Calculated properties

According to HSE06+D3, C8O4Te2 (Pnnm) has a calculated band gap of 1.6 eV.
According to RS-DDH, wolframite-type gallium tantalate has a calculated band gap of 5.4 eV. Measurements on it find a band gap of 4.61 eV (powder, diffuse reflectance).
According to GLLB-SC, Ba2CdSe2F2 (P-4m2) has a calculated band gap of 3.5 eV.
According to DFT (LDA), CsB3S5 (No. 1) (+3% [100] uniaxial strain, lateral dimensions fixed) has a calculated band gap of 2.4 eV.
According to HISS, Ag7Cu intermetallic (No. 12) has a calculated band gap of 0.0 eV.
At the HSEsol+SOC level, Zr3PdNiCuAl3 (P-6) (+1.5% biaxial strain in the (11-20) plane) shows a calculated band gap of 0.0 eV.
At the DFT-HSE06 level, Au5NiAs (P4/mmm) shows a calculated band gap of 0.0 eV.
According to DFT-HSE06, TiLa3O4Cl5 (No. 62) ((100)-plane biaxial strain: -3%, cell clamped out of plane) has a calculated band gap of 5.3 eV.
At the r2SCAN+D3(BJ) level, trimethylamine borane (No. 160) shows a calculated band gap of 7.1 eV.
At the DFT-HSE06 level, InZnBi intermetallic (No. 8) shows a calculated band gap of 0.0 eV.
According to DFT-HSE06, C13H11Br2N2Sb (No. 8) (ε_biax = +1.6% in the (001) plane) has a calculated band gap of 3.0 eV.
According to DFT-PBEsol, Mg3WPt12 intermetallic (No. 123) has a calculated band gap of 0.0 eV.
At the DFT-r2SCAN level, Cr3Pt2Pd5 intermetallic (No. 123) shows a calculated band gap of 0.0 eV.
According to PBEsol+DMFT, the nickel indium oxide Ni6InO8 (No. 225) has a calculated band gap of 0.0 eV.
At the MS-PBEl level, the barium scandium gold oxide Ba2ScAuO6 (No. 225) shows a calculated band gap of 1.7 eV.
According to DFT-HSE06, Mg4Sn3 (Immm) (+1.8% shear strain between [100] and [010]) has a calculated band gap of 0.0 eV.
At the HSE12s level, Pt3Cu4Sn intermetallic (No. 12) (fixed Pt3Pd4Sn cell) shows a calculated band gap of 0.0 eV.
According to DFT-PBEsol, FeCu2Al4 (R-3m) has a calculated band gap of 0.0 eV.
At the optB88-vdW level, the copper tungsten sulfide Cu2WS5 (No. 12) shows a calculated band gap of 0.0 eV.
At the SCAN+rVV10 level, ordered Sc0.5Al0.25Ga0.25N (No. 6) (under an applied pressure of 5 GPa) shows a calculated band gap of 2.0 eV.
According to DFT-HSE06, Gd4PdO7 (C2/m) has a calculated band gap of 2.4 eV.
According to LAK, Ge6Si5C3 (No. 8) (remark: doubtful: so small a gap may close between the k-points) has a calculated band gap of 0.1 eV.
At the rev-vdW-DF2 level, Ge2S3Se (Pm) (on the lattice of Hf2S3Se) shows a calculated band gap of 0.2 eV.
According to PBEsol+DMFT, the nickel silver tin antimonide Ni3AgSn2Sb (No. 8) (ε_biax = +1.5% in the (100) plane) has a calculated band gap of 0.0 eV.
According to HSE12s, MgTiCdGa intermetallic (No. 47) has a calculated band gap of 0.0 eV.
According to DSH, C6H3Cl3 (No. 15) (ε_biax = -2.4% in the (001) plane) has a calculated band gap of 6.6 eV.
According to DFT-PBEsol, V2RuPt (Cmmm) has a calculated band gap of 0.0 eV.
According to DFT-r2SCAN, the sodium gold titanium telluride NaAu3TiTe4 (No. 215) has a calculated band gap of 0.9 eV.
At the SCAN level, the palladium nickel boride PdNi2B (No. 63) (ε_biax = -1% in the (001) plane) shows a calculated band gap of 0.0 eV.
According to vdW-DF2, Zr2PtCo3Si4 (P-4m2) has a calculated band gap of 0.0 eV.
At the DD-r2SCANH level, Al5InAs4P2 (No. 156) (under an applied pressure of 4 GPa) shows a calculated band gap of 2.4 eV.
At the rev-vdW-DF2 level, Zn2Ir2NbTiMg2 (No. 115) shows a calculated band gap of 0.0 eV.